Computed values

| compound | space group | case | method | remark | result | observed |
|---|---|---|---|---|---|---|
| monoclinic Pt<sub>2</sub>SiSn | No. 11 | at the lattice parameters of Pt<sub>2</sub>GaSi | DFT-r2SCAN | - | computed VBM–CBM gap 0.0 eV | - |
| monoclinic As<sub>2</sub>BaO<sub>6</sub> | No. 15 | uniaxially strained by +1.5% along [001] | DFT-PBEsol | - | m<sub>e</sub>* 0.48 mₑ | - |
| monoclinic Ge<sub>5</sub>Se<sub>7</sub> | No. 12 | at the lattice parameters of Sn<sub>5</sub>Se<sub>7</sub> | DFT (LDA) | - | computed VBM–CBM gap 0.0 eV | - |
| hexagonal AuGaSc | No. 189 | - | DFT-PBEsol | - | cell volume per atom 18 Å³/atom | - |
| tetragonal CrTa<sub>8</sub> | No. 139 | - | DFT-r2SCAN | without LO-TO splitting | highest phonon wavenumber at q = 0 (without LO–TO splitting) 203 1/cm | - |
| tetragonal Ir<sub>2</sub>PdTa<sub>3</sub> | No. 123 | - | optB88-vdW | doubtful: it includes the strain energy of another functional's geometry | E<sub>f</sub> -0.5 eV atom⁻¹ | - |
| monoclinic CaGePd | No. 14 | at the lattice parameters of CaPdSi | MS0 | - | DOS near E<sub>F</sub> (about ±0.4 eV) 0.383 states/eV per atom | - |
| monoclinic C<sub>6</sub>H<sub>7</sub>N<sub>3</sub>O<sub>3</sub> | No. 14 | under biaxial strain of +0.8% in the (001) plane | HSE06+D3(BJ) | - | m<sub>e</sub>* 4.44 mₑ | - |
| AlBiSe | Pnma | - | LAK | - | E<sub>f</sub> -0.5 eV atom⁻¹ | - |
| hexagonal NaSbSr | No. 194 | - | DFT-HSE06 | - | computed VBM–CBM gap 0.3 eV | - |
| monoclinic HfN<sub>4</sub>VZr<sub>2</sub> | No. 8 | uniaxially strained by -0.75% along [100] | HISS | - | computed VBM–CBM gap 0.0 eV | - |
| monoclinic TiS<sub>3</sub> (titanium trisulfide) | No. 11 | - | r2SCAN+D3(BJ) | - | cell volume per atom 18 Å³/atom | volume = 18.12 Å³/atom (293 K, diffraction) |